DFT results

Experimentally, Bi2S3 (Pnma) has an electron mass of 0.76 m_e (polycrystal, 3.4e+19 carriers per cm³, 295 K). With r2SCAN+D3(BJ), we obtain for orthorhombic bismuth sulfide (-3% uniaxial strain along [001]) an effective mass of electrons of 0.51 mₑ.

With HSE06+D3(BJ), we obtain for MoWZr2S8 (P3m1) a volume of 18.8 Å3/atom.

Calculations on Pt3Nb2S8 (P-3m1) with PET-MAD-S 1.6+D3(BJ) (machine-learned potential) yield a c44 of 2.92 GPa and a VRH Poisson's ratio of 0.371.

Calculations on PtAl5 (P-3m1) (on the lattice of NiAl5) with r2SCAN yield an electronic DOS in a window of about ±0.2 eV centered on the Fermi energy of 0.327 states/eV per atom, an arithmetic mean of the Voigt and Reuss shear moduli of 57.99 GPa, a Young's modulus E in the Hill approximation of 154.4 GPa, a c11 of 236.1 GPa, a c12 of 122.4 GPa and a c13 of 95.87 GPa.

With MACE-MPA-0 (machine-learned potential), we obtain for BaIrRhO6 (P-31c) an arithmetic mean of the Voigt and Reuss shear moduli of 27.61 GPa, a Young's modulus E in the Hill approximation of 74.44 GPa, a maximum phonon frequency at Γ (simulation cell) of 597.6 cm^-1, a total-energy difference E − E(ordered P312) of 0.420 meV per atom, a VRH Poisson's ratio of 0.348 and a polycrystalline longitudinal sound velocity of 4.377 km s⁻¹.

Calculations on Nb4Cu (Fmmm) with r2SCAN yield an electronic DOS in a window of about ±0.2 eV centered on the Fermi energy of 0.866 states/eV per atom.

Calculations on Mg2YbWO6 (R3) (on the lattice of Mg2ScWO6) with HSE06 (remark: 4f levels left out) yield a calculated electronic band gap of 5.00 eV.

Calculations on ZrTa2Mo2C5 (C2/m) with r2SCAN yield an electronic DOS in a window of about ±0.2 eV centered on the Fermi energy of 0.220 states/eV per atom.

Calculations on Ti2MnPt2CuAl2 (P-4m2) with r2SCAN yield a softest optical mode frequency at q = 0 (negative if unstable) of 83.78 cm^-1.

With PBEsol, we obtain for MgMnSe2 (P-4m2) (at 6 GPa) a lattice parameter a of 4.069 Å, a c-axis length of 5.556 Å, a density of 4.283 g/cm3, an average nearest-neighbour interatomic distance of 2.452 Å, a d_min(Mg–first shell) of 2.487 Å and a longest Mg–X distance (X = first-shell neighbor) of 2.487 Å.

With SevenNet-0 (machine-learned potential), we obtain for La6Co2Pd (P-31m) (remark: doubtful: it relaxed to a cell whose proportions differ from the given one's by over 8%) a formation energy from the elements of -0.20 eV/atom.

With HSE06, we obtain for Mo2Br7Cl (Cm) a calculated electronic band gap of 0.36 eV.